hafnium tin oxide (HfSnO<sub>4</sub>) [Cmmm, #65], +1% uniaxial strain along [100] by DFT-PBE → volume 13 Å³ per atom
KCrOF3 [Pbam] by PBE+U → volume 16 Å³ per atom
ordered Sn<sub>1.5</sub>Ge<sub>1.5</sub>As<sub>4</sub> [R-3m, #166], at 2 GPa by r²SCAN+D3(BJ)-ATM → volume 23 Å³ per atom
strontium hafnium oxide (SrHfO<sub>3</sub>) [R3m, #160] by DFT-PBE (remark: doubtful) → volume 14 Å³ per atom
Br3 Cs2 I3 Sn1 [Fmm2, #42] by DFT-PBE → volume 44 Å³ per atom
delta-TaN [Fm-3m] by LAK → volume 11 Å³ per atom [experimental value: TaN (P6/mmm): volume = 11.31 Å³/atom (diffraction)]
magnesium zinc oxide (Mg<sub>4</sub>Zn<sub>3</sub>O<sub>7</sub>) [R-3m, #166] by DFT-PBEsol → volume 10 Å³ per atom
Cu2 F1 P1 [P-4m2, #115] by PBE+D3(BJ) (remark: doubtful: it relaxed to a cell whose proportions differ from the given one's by over 8%) → volume 14 Å³ per atom
NbW2CN2 [P3m1] by DFT-PBEsol → volume 10 Å³ per atom
barium tin tantalum oxide (Ba<sub>3</sub>SnTa<sub>2</sub>O<sub>9</sub>) [P6<sub>3</sub>/mmc, #194] by MACE-MPA-0 (machine-learned potential) → volume 17 Å³ per atom
MgGeAs2 [I-42d] by PET-OMAD-S (machine-learned potential) → volume 25 Å³ per atom
Ge1 O6 Si2 [C222, #21], +0.8% uniaxial strain along [001] by PET-OMat-S (machine-learned potential) → volume 15 Å³ per atom
Mn-Sn compound MnSn<sub>2</sub> [Fddd, #70] by MACE-MPA-0 (machine-learned potential) (remark: not the ground state) → volume 20 Å³ per atom [experimental value: MnSn2 (I4/mcm): volume = 19.94 Å³/atom (157 K, diffraction)]
zinc sulfide (ZnS) [P6<sub>3</sub>/mmc, #194] by DFT-PBE → volume 17 Å³ per atom [experimental value: ZnS (8-layer polytype, P63mc): volume = 19.71 Å³/atom (diffraction)]
cubic ZrOS by DFT-PBEsol → volume 15 Å³ per atom [experimental value: volume = 15.40 Å³/atom (diffraction)]
In7P4As3 [R3m] by PET-OMat-S (machine-learned potential) → volume 28 Å³ per atom
ordered Ta<sub>0.5</sub>Nb<sub>0.5</sub>As [Imm2, #44], +0.8% biaxial strain in the (100) plane by DFT-PBEsol → volume 17 Å³ per atom
Te-I by PBE+rVV10L → volume 33 Å³ per atom [experimental value: volume = 33.77 Å³/atom (diffraction)]
indium gallium aluminum phosphide (InGaAlP<sub>3</sub>) [Imm2, #44], +3% biaxial strain in the (001) plane by revPBE → volume 24 Å³ per atom
ordered Hg<sub>0.5</sub>Zn<sub>0.5</sub>Se<sub>0.5</sub>Te<sub>0.5</sub> [Pmm2, #25] by PET-OMAD-S (machine-learned potential) → volume 28 Å³ per atom
ordered In<sub>0.5</sub>Ga<sub>0.5</sub>P<sub>0.5</sub>Sb<sub>0.5</sub> [P3m1, #156] by PET-OMAD-S+D3(BJ) (machine-learned potential) → volume 26 Å³ per atom
cuprite-type Ag<sub>2</sub>O by DFT-PBE → volume 19 Å³ per atom [experimental value: volume = 17.50 Å³/atom (diffraction)]
As1 In7 P6 [Imm2, #44], -1% uniaxial strain along [001] by GFN1-xTB (tight binding) → volume 27 Å³ per atom
ordered Sn<sub>0.5</sub>Ge<sub>0.5</sub> [F-43m, #216] by RPBE → volume 31 Å³ per atom